tetragonal Re<sub>3</sub>MoO<sub>12</sub> in P4/mmm; PET-MAD-S 1.6 (machine-learned potential) (remark: without LO-TO splitting); highest Γ-point phonon frequency 1049 1/cm
chalcopyrite CuInSe<sub>2</sub> in I-42d, +1.6% [110] uniaxial strain; PET-OMat-S (machine-learned potential); volume per atom 25.5 Å3/atom [experimental value: unstrained CuInSe2 (I-42d): volume 24.29 Å³/atom (diffraction)]
cubic NaLaHfTiO<sub>6</sub> in F-43m; DFT-PBEsol; CBM effective mass 0.60 m_0
rhombohedral Li<sub>2</sub>ZrWO<sub>6</sub> in R3; PET-OMat-S+D3(BJ) (machine-learned potential); volume per atom 10.8 Å3/atom
Y2GaVO7 in Cm, -2.25% uniaxial strain along [010]; DFT-PBEsol; E<sub>strain</sub> 1.609 meV/atom; σ (uniaxial, tension positive) -1.443 GPa
BiPS4 in I-4; DFT (LDA) (remark: doubtful); one-third of the trace of the high-frequency dielectric tensor 11.98; directionally averaged long-wavelength refractive index 3.461
cubic perovskite AlBiO<sub>3</sub>; revPBE; VRH Poisson's ratio 0.245; longitudinal acoustic velocity (polycrystalline average) 6.185 km/s; polycrystalline shear wave velocity 3.593 km/s; Debye temperature Θ<sub>D</sub> from the average sound velocity 531.9 K
orthorhombic Ba<sub>2</sub>ScTaO<sub>6</sub> in Pmm2; GW (G0W0 from PBE); theoretical E<sub>gap</sub> 2.82 eV [experimental value: Ba2ScTaO6 (Fm-3m): band gap 4.66 eV (powder, diffuse reflectance)]